Computed values

We ran DFT-r2SCAN on the (001) cubic V4GaS8 surface (thickness t = 4.8 Å) (remark: doubtful) and found that its valence band maximum below the vacuum level is 5.35 eV.
We ran HSE06@PBE on the (10-10) ZnO surface (thickness t = 8.4 Å) and found that its valence band maximum below the vacuum level is 7.34 eV. When it is measured, the ionisation energy is 7.82 eV ((10-10) face).
We ran PBE+D2 on the I_Cl defect in a sheet of ZrNCl (1 in every 8 substituted) (remark: doubtful) and found that its valence band maximum below the vacuum level is 6.37 eV.
When a sheet of ZrPtS2Se2 (space group Pm) (2 layers) is calculated with DFT (LDA) (remark: doubtful), the valence band maximum below the vacuum level is 6.06 eV.
When the (11-20) trigonal InBNP surface (space group P3m1) (thickness t = 8.4 Å) is calculated with HSE03, the valence band maximum below the vacuum level is 5.08 eV.
When a sheet of 3R-MoSSe (space group R3m) (1 layer) is calculated with WC (remark: doubtful), the valence band maximum below the vacuum level is 5.29 eV.
We ran WC on a (001) slab of galena (PbS) (thickness t = 14.9 Å) and found that its valence band maximum below the vacuum level is 4.25 eV. Experiment gives PbS (Fm-3m) an ionisation energy of 5 eV (photoemission threshold).
We ran DFT-PBEsol on the (11-20) rhombohedral ordered Sn0.5Ge0.25Si0.25 surface (space group R3m) (8.6 Å film with H-terminated surfaces) and found that its valence band maximum below the vacuum level is 4.50 eV.
We ran DFT-r2SCAN on the (001) surface of monoclinic HfO2 (space group P21/c) (10.6 Å film) and found that its valence band maximum below the vacuum level is 7.48 eV.
When the (11-20) rhombohedral ordered Ga0.25Al0.75As surface (space group R3m) (thickness t = 8.0 Å) is calculated with PBE+D3, the valence band maximum below the vacuum level is 5.13 eV.
When the (111) cubic Ag2O surface (space group Pn-3m) (thickness t = 8.2 Å) is calculated with DFT (LDA), the valence band maximum below the vacuum level is 5.48 eV.
When the (100) tetragonal Ge2Si surface (space group I-4m2) (6.0 Å film with H-terminated surfaces) is calculated with vdW-DF2, the valence band maximum below the vacuum level is 5.01 eV.
When the (001) surface of rock-salt YN (space group Fm-3m) (12.1 Å film) is calculated with DFT (LDA), the valence band maximum below the vacuum level is 3.52 eV.
We ran DFT-PBE on the (100) surface of CdHg4Te5 (space group I-4m2) (4.7 Å film) and found that its valence band maximum below the vacuum level is 5.14 eV.
We ran PBE+D3 on the (11-20) surface of InGa2Al2Sb5 (space group R3m) (4.5 Å film) and found that its valence band maximum below the vacuum level is 4.81 eV.
We ran DFT (LDA) on a sheet of monoclinic Li3AuH4O4 (space group Cm) (2-layer stack) (remark: doubtful) and found that its valence band maximum below the vacuum level is 4.22 eV.